cubic Cs₂PtI₆ (cesium platinum iodide) [Fm3̄m]
functional: HSEsol
formation energy: -0.95 eV/atom

SrFeO2F [P4/mmm]
functional: DFT (r2SCAN)
largest atomic moment: 3.77 μB
magnetisation: 0.00 T
lead of parallel spins over the best other order: -196 meV per magnetic atom

monoclinic Cu₃VO₄ (copper(I) vanadate) [C2/c]
functional: DFT (r2SCAN)
volume: 11.4 Å³/atom

Li2Pt [P6/mmm], compare: elements
functional: DFT (LDA)
volume in LDA: 12.60 Å³ per atom
formation energy in LDA: -0.536 eV per atom
lab value: volume 13.52 Å³/atom (diffraction)

triclinic RbSb₂Se₄ [P1̄]
functional: r2SCAN+rVV10
formation energy: -0.59 eV/atom

TlAgHgTe2 [Pnma], no spin
functional: r2SCAN+rVV10
shear modulus: 4.9 GPa
Young's modulus: 14 GPa

trigonal CrFeBe₄ [P3̄m1]
functional: DFT (r2SCAN)
density: 4.41 g/cm³
energy above competing phases: 50 meV/atom
cohesive energy: 4.10 eV/atom
states at Fermi level: 0.27 per eV per atom

elpasolite Cs₂KScCl₆
functional: r2SCAN0
volume: 32.4 Å³/atom

Y2ScOs3 [P63/mmc], no spin
functional: DFT (r2SCAN)
volume: 19.1 Å³/atom

cubic Ru₂ReGa [Fm3̄m]
functional: DFT (r2SCAN)
net magnetic moment: 0.00 μB/atom

CoMnPN3 [Cc]
functional: r2SCAN+rVV10
formation energy: -0.51 eV/atom

tetragonal NaBaPO₄ [I4̄]
functional: DFT-PBE
density: 3.76 g/cm³
cohesive energy: 5.24 eV/atom
lab value: NaBaPO4 (phase not stated): density 4.27 g/cm³ (Eu-doped)